Compound; Space group; System; experiment; Theory; Result
pyrite CoS2; -; -; a = 5.538 Å (295 K, diffraction), density 4.8 g/cm³ (cattierite, calculated from X-ray cell); PBEsol; "lattice parameter a 5.394 Å; mass density 5.207 g cm⁻³; mean nearest-neighbour distance 2.217 Å; min. internuclear distance 2.202 Å"
TaNb3N4; P-6m2; F incorporated on the N sublattice (next to 3 Nb and 3 Ta), 1 in 16; -; PBEsol; "lattice parameter a 2.964 Å; c-axis lattice parameter 11.12 Å; average distance from the dopant site to its 6 nearest neighbors 2.299 Å; relative change in mean atomic volume 1.403 %"
VO2(R); -; -; a = 4.54 Å (rutile, X-ray diffraction), density 4.67 g/cm³ (rutile); PBEsol; "lattice parameter a 4.538 Å; c-axis lattice parameter 2.805 Å; mass density 4.769 g cm⁻³; mean nearest-neighbour distance 1.906 Å; min. internuclear distance 1.906 Å"
chalcopyrite ZnSiAs2; -; -; a = 5.61, c = 10.88 Å (chalcopyrite, 298 K), density 4.7 g/cm³ (chalcopyrite); PBEsol; "lattice parameter a 5.593 Å; c-axis lattice parameter 10.93 Å; mass density 4.726 g cm⁻³; mean nearest-neighbour distance 2.388 Å; min. internuclear distance 2.371 Å"
Sn4As3; R-3m; P incorporated on the As sublattice (site 2 of 2), 8.33% P; -; PBEsol; "lattice parameter a 4.074 Å; c-axis lattice parameter 35.77 Å; average distance from the dopant site to its 6 nearest neighbors 2.787 Å; relative change in mean atomic volume -0.661 %"
IrPtSi2; P21/m; -; -; PBE; "lattice parameter a 5.473 Å; unit cell dimension b 3.580 Å; c-axis lattice parameter 6.095 Å"
CaCH2O3Cl; C2/m; -; b = 7.38 Å (single crystal, 297 K, single-crystal X-ray diffraction, on the paper's own axes); r2SCAN; "lattice parameter a 9.808 Å; unit cell dimension b 7.331 Å; c-axis lattice parameter 6.932 Å"
SnMgO2; P21/m; -; -; PBEsol; "lattice parameter a 4.991 Å; unit cell dimension b 3.518 Å; c-axis lattice parameter 7.473 Å"
Cd2SbPS6; -; 2D slab; -; PBEsol; "lattice parameter a 6.316 Å; thickness d from the bottommost to the topmost atom 3.500 Å"
Ga6P5As; P3m1; Si incorporated on the P sublattice (site 1 of 5), 20% Si; -; PBEsol; "lattice parameter a 3.857 Å; c-axis lattice parameter 19.32 Å; average distance from the dopant site to its 4 nearest neighbors 2.435 Å; relative change in mean atomic volume 1.250 %"
Li2Sn5; P4/mbm; -; a = 10.274, c = 3.125 Å (diffraction); PBEsol; "lattice parameter a 10.16 Å; c-axis lattice parameter 3.112 Å; mass density 6.275 g cm⁻³; mean nearest-neighbour distance 3.007 Å; min. internuclear distance 2.946 Å"
Al2NP; R3m; Ga incorporated on the Al sublattice (4-fold site), 1 in 14; -; PBE; "lattice parameter a 3.481 Å; c-axis lattice parameter 17.50 Å; mean nearest-neighbor distance d_NN of the dopant site 2.015 Å; relative change in mean atomic volume 0.185 %"
RbKAl2H8; Cmmm; -; -; PBEsol; "lattice parameter a 7.086 Å; unit cell dimension b 7.119 Å; c-axis lattice parameter 5.592 Å; mass density 2.197 g cm⁻³; mean nearest-neighbour distance 1.897 Å; average bond length from Al to its 6 closest atoms 1.759 Å"
Ti6GaPb; P-6m2; -; -; PBE; "lattice parameter a 5.855 Å; c-axis lattice parameter 4.741 Å"
LaYO3; P-3m1; Hf incorporated on the La sublattice, 1 in 6; -; r2SCAN; "lattice parameter a 3.755 Å; c-axis lattice parameter 11.91 Å; average distance from the dopant site to its 7 nearest neighbors 2.230 Å; relative change in mean atomic volume -2.828 %"
HfPtS2Se2; Pm; -; -; r2SCAN+D3(BJ); "lattice parameter a 5.959 Å; unit cell dimension b 3.651 Å; c-axis lattice parameter 6.015 Å"
Pt2GeSi; Pm; Al incorporated on the Si sublattice (next to 2 Ge and 6 Pt), 25% Al; -; PBEsol; "lattice parameter a 5.627 Å; unit cell dimension b 7.334 Å; c-axis lattice parameter 6.034 Å; average distance from the dopant site to its 8 nearest neighbors 2.668 Å; relative change in mean atomic volume 0.109 %"
zinc-blende InAs; -; Pb incorporated on the In sublattice, 1 in 16; -; PBEsol; "lattice parameter a 6.116 Å; average distance from the dopant site to its 4 nearest neighbors 2.773 Å; relative change in mean atomic volume 1.396 %"
hexagonal Laves phase YOs2; -; Gd incorporated on the Y sublattice, 1 in 12; -; PBEsol; "lattice parameter a 5.252 Å; c-axis lattice parameter 8.810 Å; average distance from the dopant site to its 16 nearest neighbors 3.143 Å; relative change in mean atomic volume 0.084 %"
Cd4SnSiO8; F-43m; -; -; PBE; lattice parameter a 9.083 Å
InAl2As2Sb; P3m1; -; -; r2SCAN; "lattice parameter a 4.210 Å; c-axis lattice parameter 10.43 Å"
RuNiGe2; P21; -; -; PBE; "lattice parameter a 4.753 Å; unit cell dimension b 4.827 Å; c-axis lattice parameter 4.808 Å; mass density 9.184 g cm⁻³; mean nearest-neighbour distance 2.445 Å; β (conventional cell) 90.13 degrees"
RhO2; P42/mnm; -; a = 4.489, c = 3.09 Å (rutile); r2SCAN; "lattice parameter a 4.489 Å; c-axis lattice parameter 3.091 Å"
TaNbRu2; P4/mmm; -; -; PBE; "lattice parameter a 3.054 Å; c-axis lattice parameter 6.888 Å; mass density 12.30 g cm⁻³; mean nearest-neighbour distance 2.723 Å; min. internuclear distance 2.683 Å"